BaMgSi [P4/nmm] by PET-OMAD-S (machine-learned potential) → shear modulus (Hill average) 23.23 GPa, Young's modulus (Hill average) 56.40 GPa, elastic constant C11 75.90 GPa, elastic constant C12 4.98 GPa, elastic constant C13 19.62 GPa, elastic constant C33 55.84 GPa
zinc blende niobium nitride [F-43m, no. 216] by r²SCAN → volume 13.4 Å³ per atom; vs measured: NbN (Fm-3m): volume = 10.50 Å³/atom (diffraction)
hcp Ru [P63/mmc], -1.5% biaxial strain in the (10-10) plane by r²SCAN → lattice constant c 4.200 Å, density 12.65 g/cm³, mean distance to the nearest neighbour 2.612 Å, shortest distance from Ru to its first shell of neighbours 2.612 Å, longest distance from Ru to its first shell of neighbours 2.718 Å, strain normal to the (10-10) plane 0.963 %; vs measured: unstrained Ru (P63/mmc): a = 2.706, c = 4.28 Å (powder, 293 K, X-ray diffraction); unstrained Ru (hcp, P63/mmc): density = 12.4 g/cm³ (298 K)
manganese sulfide [P6₃/mmc, no. 194] by r²SCAN+rVV10 → magnetic moment 0.00 μB per atom